| Crystal | Space group | System | expt. | Functional | Remark | Result |
|---|---|---|---|---|---|---|
| Pb₂TaSnO₆ | P4/mmm, no. 123 | - | - | r2SCAN | - | average DOS within approximately ±0.2 eV of the Fermi level 0.362 states/eV per atom |
| Pt | Fm3̄m, no. 225 | - | shear modulus 62.2 GPa, Young's modulus 170 GPa (fcc), C11 347 GPa (cubic, single crystal, 298 K), C12 245.8 GPa (single crystal, 300 K, inelastic X-ray scattering) | PBEsol | - | average DOS within approximately ±0.2 eV of the Fermi level 1.756 states/eV per atom; Fermi-surface average of vF 4.396 10⁵ m/s; polycrystalline shear modulus in the Voigt-Reuss-Hill approximation 66.42 GPa; E_Hill 185.2 GPa; C11 363.8 GPa; C12 257.2 GPa |
| cubic BaMoO₃ | - | - | - | r²SCAN+SOC | - | average DOS within approximately ±0.2 eV of the Fermi level 0.369 states/eV per atom |
| InBC | P6̄m2, no. 187 | - | - | rev-vdW-DF2 | doubtful | average DOS within approximately ±0.2 eV of the Fermi level 0.243 states/eV per atom |
| NiAs-type MoN | - | - | - | PW91 | - | average DOS within approximately ±0.2 eV of the Fermi level 0.493 states/eV per atom; Fermi-surface average of vF 6.770 10⁵ m/s |
| Ba₂TiTaO₆ | Fm3̄m, no. 225 | - | - | r2SCAN | - | average DOS within approximately ±0.2 eV of the Fermi level 0.229 states/eV per atom |
| Co₃Pd₃In₂Sn₂ | Pmm2, no. 25 | - | - | revPBE | - | average DOS within approximately ±0.2 eV of the Fermi level 0.866 states/eV per atom; spin polarization near the Fermi level -36.91 %; maximum local spin moment 1.262 Bohr magnetons |
| CaCu5-type LaNi5 | P6/mmm | -0.8% biaxial strain in the (0001) plane | - | PBEsol | - | average DOS within approximately ±0.2 eV of the Fermi level 0.973 states/eV per atom; spin polarization near the Fermi level -29.55 %; maximum local spin moment 0.359 Bohr magnetons; strain energy per atom 1.737 meV per atom; average in-plane stress (tensile positive) -2.393 GPa |